Compound & Space group & Case & Functional & Volume [A^3/atom] & experiment \\
\hline
SiGe7 & Amm2 & - & GFN1-xTB (tight binding) & 24.0 & - \\
Ca7CoPb2O12 & C2 & - & PBE+U & 14.7 & - \\
filled skutterudite LaFe4P12 & - & - & MACE-MPA-0 (machine-learned potential) & 14.1 & volume = 14.13 Å³/atom (diffraction) \\
simple cubic Bi & Pm-3m & - & DFT (PBE) & 35.0 & Bi (R-3m): volume = 35.38 Å³/atom (diffraction) \\
Ti4Al2CN & P-3m1 & under biaxial strain of +0.75% in the (0001) plane & PET-OMat-S (machine-learned potential) & 13.8 & - \\
MgZn4S4Se & R3m & under uniaxial strain of +1.5% in the [1-100] direction & DFT-LDA & 20.0 & - \\
WSiO4 & F-43m & - & DFT (PBE) & 22.6 & - \\
ThTc2Si2 & I4/mmm & under biaxial strain of +1.6% in the (001) plane & r2SCAN+SOC & 17.9 & - \\
Co3Au3Al2 & Fmmm & - & EAM (force field) & 14.7 & - \\
γ-TiCu & - & P = 4 GPa & PET-MAD-S 1.6 (machine-learned potential) & 13.7 & TiCu (P4/nmm) at ambient pressure: volume = 14.22 Å³/atom (diffraction) \\
Ti4Si3Ge & P2/m & - & DFT (PBEsol) & 14.5 & - \\
BaSr2V2O8 & R-3m & - & PBE+U & 15.2 & - \\
51R-carborundum & - & - & DFT (PBE) & 10.5 & volume = 10.34 Å³/atom (51-layer polytype, diffraction) \\
hexagonal LaBr3 & P63/m & - & r2SCAN meta-GGA & 31.8 & volume = 30.98 Å³/atom (diffraction) \\
Hf3Ge2SiN8 & Pm & - & AM05 & 14.2 & - \\
Mg2In2O5 & P63/mmc & under biaxial strain of -1% in the (11-20) plane & PET-MAD-S 1.6 (machine-learned potential) & 12.8 & - \\